First-principles data

With PBEsol, we obtain for a neutral In vacancy in 2H-CuInO2 [P63/mmc] (32-atom cell) an avg. 1NN radial relaxation around the defect (+ outward, − inward) of 0.200 Å and a maximum host-atom displacement Δr_max of 0.289 Å.
With PBEsol, we obtain for a 2D sheet of ZrTiTe4 (remark: doubtful) a WF of 5.0 eV.
Calculations on a Ti_V center in MnVO4 [Cmmm] (12.5% Ti) with PBEsol yield a density of electronic states g(E) within roughly 0.4 eV on either side of the Fermi level of 0.402 states/eV per atom, a spin polarization around the Fermi energy of -17.28 %, a cell spin magnetic moment of 25.51 μ_B and a largest atomic spin magnetic moment of 2.287 μ_B.
With RPBE, we obtain for a (111)-oriented elemental silicon surface (18.9 Å film, hydrogen-capped) a valence band maximum below the vacuum level of 4.7 eV.
Calculations on MnP-type palladium monosilicide [Pnma] with PBEsol yield an a of 5.585 Å, a lattice parameter b of 3.421 Å, a c of 6.087 Å, a calculated density of 7.682 g/cm³, a nearest-neighbor distance averaged over all atoms of 2.434 Å and a minimum interatomic distance of 2.434 Å. In the lab, it shows a = 5.65, b = 3.4, c = 6.15 Å (powder, X-ray diffraction, on the paper's own axes) and a density of 7.69 g/cm³.
Calculations on a (010)-oriented HfTiGe2 surface [Amm2] (5.7 Å film) with r2SCAN+rVV10 yield a density of electronic states g(E) within roughly 0.2 eV on either side of the Fermi level of 0.800 states/eV per atom.
Calculations on Fe3Co2Pt [P2/m] with PBE yield an a of 6.440 Å, a lattice parameter b of 2.791 Å, a c of 8.460 Å, a calculated density of 10.70 g/cm³, a nearest-neighbor distance averaged over all atoms of 2.483 Å and an interaxial angle β in the conventional cell of 101.2 °.
With PBEsol, we obtain for a (110)-oriented Fe2PtPd surface [Pmmm] (8.7 Å film) (remark: doubtful) a spin polarization around the Fermi energy of -55.35 %.